Calculations on Mo2CuRh (I4/mmm, tetragonal) (in the Mo2IrRh lattice) with DFT-HSE06 yield a calculated band gap of 0.00 eV.
Calculations on NaBrF2 (P6_3/mmc, hexagonal) with PBE0-1/3+SOC yield a calculated band gap of 4.66 eV.
With DFT-PBEsol, we obtain for CaY2SbN (P4/mmm, tetragonal) a calculated band gap of 0.00 eV.
With OFR2, we obtain for CuAuTe2 (P3m1, trigonal) a calculated band gap of 0.00 eV.
Calculations on ZrNiCuSi2 (I-4m2) (+2.4% uniaxial strain along [100], other dimensions held) with DFT (LDA) yield a calculated band gap of 0.00 eV.
With DFT-HSE06, we obtain for LaWN3 (P2_1/m, monoclinic) (in the YWN3 lattice) a calculated band gap of 2.15 eV. Measurements on unstrained LaWN3 (R3c) find a band gap of 1.2 eV (powder).
Calculations on Zr2Pd (Fmmm, orthorhombic) with LAK yield a calculated band gap of 0.00 eV.
With B3LYP, we obtain for MgCdO2 (R-3m, rhombohedral) a calculated band gap of 3.35 eV.